As measured, TiCo2Al (Fm-3m) has a formation enthalpy of -220 kJ/mol (powder, 298 K, high-temperature direct synthesis calorimetry). DFT-HSE06 predicts that Heusler TiCo2Al (remark: doubtful) has a formation energy of -0.64 eV per atom.
DFT-PBEsol predicts that In2AlBN4 [Amm2, No. 38] has a threshold energy for strong absorption (10 per micrometer) of 2.246 eV, a reflectivity R(λ = 589 nm) of 25.12 %, a refractive index at 589 nm of 2.957, a k at 589 nm of 0.374, a refractive index at 193 nm of 2.320 and a k at 193 nm of 1.262.
B1WC predicts that cesium rubidium rhenium oxide (CsRb2ReO4) [P-42c, No. 112] (remark: doubtful: it includes the strain energy of another functional's geometry) has an E − E(I-4 ordering) of 3.213 meV/atom.
In experiments on CdAl2O4 (cubic), the formation enthalpy is -1916.9 kJ/mol (298 K). DFT-HSE06 gives CdAl2O4 (cadmium aluminate) [Imma, No. 74] a formation energy of -2.35 eV per atom.
DFT-PBEsol predicts that lead tin sulfide (Pb3SnS4) [Pm-3m, No. 221] has a bulk elastic modulus of 60 GPa.
r²SCAN+D3(BJ) gives RuO4 (ruthenium tetroxide) [C2/c, No. 15] (-1% biaxial strain in the (100) plane) a longest Ru bond length in the first coordination shell of 1.689 Å and a lattice strain Δd/d0 of the (100) planes of 0.578 %.
AM05 predicts that Ti4PdPtNi2Si4 [Pm] (on the lattice of Hf4PdPtNi2Si4) has a reciprocal of the direction-averaged inverse hole effective mass of 1.201 m_e.
DFT-HSE06 predicts that the Ti-Ag-Al compound Ti3Ag2Al [P4/mmm, No. 123] has a formation energy of -0.03 eV per atom.
DFT-PBEsol predicts that the Au-Ag-Cu-Zn compound Au2AgCu2Zn2 [C2/m, No. 12] has a computed bandgap energy of 0.00 eV.
DFT-PBEsol gives Pb3SeSI2 [Cm, No. 8] a formation energy of -0.64 eV per atom.
PET-MAD-S 1.6 (machine-learned potential) gives the Ba-Ni-Pb compound BaNiPb2 [Cmcm, No. 63] (+0.5% uniaxial strain along [100]) an atomic volume of 28.4 Å³/atom.
MS1 predicts that LaB4C4 [P-6m2, No. 187] has a density of electronic states g(E) within roughly 0.2 eV on either side of the Fermi level of 0.406 states/eV per atom.
DFT-r2SCAN gives the Hf-Zr-Rh compound Hf4ZrRh [P4/mmm, No. 123] a cell parameter a of 3.223 Å, a lattice constant c of 11.93 Å, a calculated density of 12.17 g cm⁻³, an average nearest-neighbor distance of 2.963 Å, a smallest first-neighbour distance of rhodium of 2.806 Å and a longest Rh bond length in the first coordination shell of 2.806 Å.
DFT-r2SCAN predicts that indium gallium nitride (In2Ga3N5) [Cm, No. 8] has a reciprocal of the direction-averaged inverse hole effective mass of 0.246 m_e.
DFT-r2SCAN predicts that MnCr6Ga6 [Immm] has an atomic volume of 14.0 Å³/atom.
MS-B86bl predicts that Sn7S2Se2Te3 [C2/m] (+3% uniaxial strain along [100]) has an atomic volume of 29.3 Å³/atom.